## In$_{2}$ScAsS$_{3}$ [Cm, No. 8]
LDA results
atomic volume: 26.6 Å³/atom

## MnBi2O6 [P-31m]
PET-OMat-S (machine-learned potential) results
remark: not the ground state
atomic volume: 14.0 Å³/atom

## NbWGe2Si2 [P4mm]
PBEsol results
atomic volume: 14.6 Å³/atom

## InSbO3 [R3m], at 6 GPa
PBEsol results
atomic volume: 14.6 Å³/atom

## Ca$_{3}$Ga$_{3}$Si$_{2}$TaO$_{14}$ [P321, No. 150]
BEEF-vdW results
atomic volume: 12.9 Å³/atom
experiment: volume 12.34 Å³/atom (293 K, diffraction)

## Nb [Im-3m], +0.75% uniaxial strain along [001]
MEAM (force field) results
atomic volume: 18.0 Å³/atom
experiment: unstrained Nb (Im-3m): volume 17.98 Å³/atom (diffraction)

## Ta$_{4}$CrRu$_{3}$N$_{4}$ [I4mm, No. 107]
PBEsol results
atomic volume: 11.5 Å³/atom

## ScAlN2 [R-3m], at 12 GPa
PBEsol results
atomic volume: 9.3 Å³/atom

## CaAu$_{2}$AgZn$_{2}$ [P$\bar{3}$m1, No. 164], ε$_{biax}$ = -1% in the (0001) plane
PBEsol results
atomic volume: 18.4 Å³/atom

## Ag$_{3}$VTe$_{4}$ [P$\bar{4}$3m, No. 215]
r2SCAN results
atomic volume: 32.8 Å³/atom

## Sc$_{2}$Ir$_{3}$Zn [P$\bar{3}$m1, No. 164]
PET-OMat-S (machine-learned potential) results
atomic volume: 15.9 Å³/atom

## RhSn$_{2}$ [I4/mcm, No. 140], ε$_{biax}$ = -1% in the (001) plane
r²SCAN+D3(BJ) results
atomic volume: 19.2 Å³/atom
experiment: unstrained RhSn2 (I4/mcm): volume 19.25 Å³/atom (diffraction)